Simulation summary

Crystal	Symmetry	System	Functional	Remark	Average volume per atom [Å^3/atom]	measured
Tl2SnBr6	Fm-3m	-	r2SCAN	-	32.6	-
NbSe2	P42/mnm	-	PET-OMAD-S (machine-learned potential)	-	22.5	NbSe2 (P-6m2): volume 22.24 Å³/atom (diffraction)
NbAu2	P6/mmm, #191	ε_biax = +2% in the (0001) plane	r2SCAN	-	17.8	unstrained NbAu2 (P6/mmm): volume 16.69 Å³/atom (diffraction)
Se2S	P21	-1.2% biaxial strain in the (001) plane	rev-vdW-DF2	doubtful: it relaxed to a cell whose proportions differ from the given one's by over 8%	25.1	-
C16H22Se8	P-1	-	HSE06+D3(BJ)	-	12.5	-
Ni7Cu2	C2/m	-	EAM (force field)	-	11.1	-
Si3CSe8	C2, #5	-	r2SCAN	-	29.5	-
TlPtBiO6	P312	-	r2SCAN	-	13.2	-
L12 Fe3Ga	Pm-3m	spins parallel	SOGGA	-	11.6	Fe3Ga (Pm-3m): volume 12.67 Å³/atom (diffraction)
BeHg3SeTe3	Amm2, #38	-	r2SCAN	-	30.5	-
Sr2IrPt3In4	P-4m2, #115	at p = 1.5 GPa	HSE06	-	22.7	-
PbB2ZrO6	R-3, #148	at p = 8 GPa	PET-OMAD-S (machine-learned potential)	-	11.4	-
GePb5C5Sn	Pmm2	-	r2SCAN	-	20.2	-
lanthanum sulfoiodide	R-3m, #166	-	rev-vdW-DF2	-	34.9	-
V3C	Pnma	-	r2SCAN	-	10.9	-
Co2Cu2Ni	P-1	-	r2SCAN	-	11.0	-
Mn2Co3Ge	P-3m1	-	MACE-MPA-0 (machine-learned potential)	-	11.8	-
Li6UO6	R-3	-	B1WC	-	11.3	Li6UO6 (R-3m): volume 11.35 Å³/atom (diffraction)
epsilon-tantalum(III) nitride	P-62m, #189	-	PBEsol	-	11.2	volume 11.34 Å³/atom (diffraction)
vacancy-ordered double perovskite Rb2PdBr6	Fm-3m	-	BEEF-vdW	-	35.2	volume 27.94 Å³/atom (diffraction)
IrSn8	P-62m, #189	-	AM05	-	25.0	-
Be2Sn2P3As	C2, #5	-	PBEsol	-	20.1	-
Al3Ni4	I4/mmm, #139	-	PBEsol	-	11.9	-
HfTiGe	P4/nmm	-	LAK	-	18.2	-